First-principles data

When BaZn2P2 (I4/mmm) is calculated with HSEsol, the volume is 20.7 Å³ per atom. Measurements on it find a volume of 21.37 Å³/atom (diffraction).